Ni<sub>2</sub>AgCu<sub>5</sub> [C2/m] (biaxial ε<sub>∥</sub> = +2%, (010) plane) was studied in HSE06 hybrid DFT, where its theoretical band gap equals 0.00 eV. VRu<sub>7</sub> [P-6m2] was studied in r2SCAN meta-GGA, where its C<sub>33</sub> equals 621.0 GPa, its C<sub>44</sub> equals 178.7 GPa, its ν<sub>H</sub> equals 0.259, its longitudinal wave speed c<sub>L</sub> in a polycrystal equals 6.950 km/s, its transverse sound velocity v<sub>t</sub> of the polycrystalline aggregate equals 3.963 km/s and its Debye temperature derived from elastic moduli equals 551.5 K. Within PET-OMat-S (machine-learned potential), MoWIr4Ga2 [No. 123] is found to have a cell volume per atom of 14.7 Å3/atom. Ta<sub>5</sub>VAg<sub>2</sub> [P-4m2] was studied in MACE-MPA-0 (machine-learned potential), where its C<sub>44</sub> equals 42.27 GPa, its ν<sub>H</sub> equals 0.353, its longitudinal wave speed c<sub>L</sub> in a polycrystal equals 3.904 km/s, its transverse sound velocity v<sub>t</sub> of the polycrystalline aggregate equals 1.860 km/s and its Debye temperature derived from elastic moduli equals 240.8 K. Within TPSS, Ta5Mn4Ni [P4/mmm] (at 16 GPa) is found to have a density of states within about 0.2 eV of the Fermi energy of 0.560 states/eV per atom. Cu<sub>4</sub>Cd<sub>3</sub>PbBi<sub>4</sub> [P-43m] was studied in DFT-LDA, where its theoretical band gap equals 0.00 eV. AuAlGeSe<sub>4</sub> [I-4] (keeping the AuAlSiSe<sub>4</sub> lattice) was studied in DFT (PBEsol), where its electron effective mass equals 0.11 m0. Within DFT (PBEsol), CaSi2O5 [C2/c] (on the lattice of CaGe2O5) is found to have an electron effective mass of 0.39 m0. Pd9Ni2Au [P4/mmm] (at 12 GPa) was studied in PBEsol+DMFT, where its theoretical band gap equals 0.00 eV. Within PET-OMat-S (machine-learned potential), Zr<sub>4</sub>Hg [C2/m] is found to have an arithmetic mean of the Voigt and Reuss shear moduli of 28.15 GPa, a Hill-averaged Young's modulus of 76.16 GPa, a ν<sub>H</sub> of 0.353, a longitudinal wave speed c<sub>L</sub> in a polycrystal of 3.876 km/s, a transverse sound velocity v<sub>t</sub> of the polycrystalline aggregate of 1.849 km/s and a Debye temperature derived from elastic moduli of 218.3 K. Measurements on unstrained NbAu2 (P6/mmm) find a volume of 16.89 Å³/atom (diffraction). Within revTPSS, NbAu2 [P6/mmm] (+3% biaxial strain in the (0001) plane) is found to have a cell volume per atom of 17.7 Å3/atom. Zn<sub>4</sub>SSe<sub>3</sub> [Pmm2] was studied in DFT-LDA, where its directional harmonic mean hole mass ⟨1/m<sub>h</sub>*⟩⁻¹ equals 0.240 m0. Within PBEsol+DMFT, Zr<sub>6</sub>NiSn<sub>2</sub> [P-62m] is found to have a largest persistent d-electron local moment in the paramagnet of 0.038 μ_B, a maximum equal-time d-shell moment of 1.074 μ_B and a quasiparticle mass renormalisation of 1.017. HfTiV2Ge2 [Cmcm] was studied in PET-OMAD-S (machine-learned potential), where its incompressibility equals 152 GPa. Pb<sub>5</sub>CdSeTe<sub>5</sub> [P3m1] was studied in vdW-DF2 (remark: doubtful: it includes the strain energy of another functional's geometry), where its formation energy equals -0.39 eV atom⁻¹. Ge<sub>3</sub>Si<sub>3</sub>C<sub>4</sub> [Imm2] ([010], [100] shear strain component = +2.25%) was studied in r2SCAN+D3(BJ), where its power reflection coefficient at 589 nm equals 18.54 %, its refractive index n (λ = 589 nm) equals 2.446, its imaginary refractive index (589 nm) equals 0.369, its refractive index n (λ = 193 nm) equals 2.930 and its imaginary refractive index (193 nm) equals 2.637. Within HSE06 hybrid DFT, In<sub>3</sub>Al<sub>2</sub>GaN<sub>5</sub>P [Cm] is found to have a theoretical band gap of 0.00 eV. Within DFT (PBEsol), Sc<sub>2</sub>TiAs<sub>3</sub> [P-3m1] is found to have a formation energy of -1.24 eV atom⁻¹. Fe<sub>2</sub>CrCSn [P4/mmm] (biaxial ε<sub>∥</sub> = -2%, (001) plane) was studied in HSE06 hybrid DFT, where its density of states within about 0.2 eV of the Fermi energy equals 0.273 states/eV per atom, its spin polarization P close to the Fermi level equals 13.43 % and its maximum site-projected spin moment equals 2.282 μ_B. Experiment gives PdTe (P63/mmc) a volume of 21.17 Å³/atom (diffraction). PdTe [Fm-3m] was studied in PET-OMAD-S (machine-learned potential), where its cell volume per atom equals 21.0 Å3/atom. MgHf3Ir2NiIn2 [Amm2] was studied in r2SCAN+rVV10, where its density of states within about 0.2 eV of the Fermi energy equals 0.529 states/eV per atom. In<sub>4</sub>AlP<sub>3</sub>As<sub>2</sub> [Imm2] was studied in r2SCAN meta-GGA, where its incompressibility equals 68 GPa. Within HSE06 hybrid DFT, Cr<sub>2</sub>Te<sub>2</sub>BrI [Pmm2] (antiferromagnetic order between adjacent (010) planes) is found to have a theoretical band gap of 0.00 eV. Within r2SCAN meta-GGA, NaMnO<sub>2</sub> [P2/c] is found to have a theoretical band gap of 1.74 eV.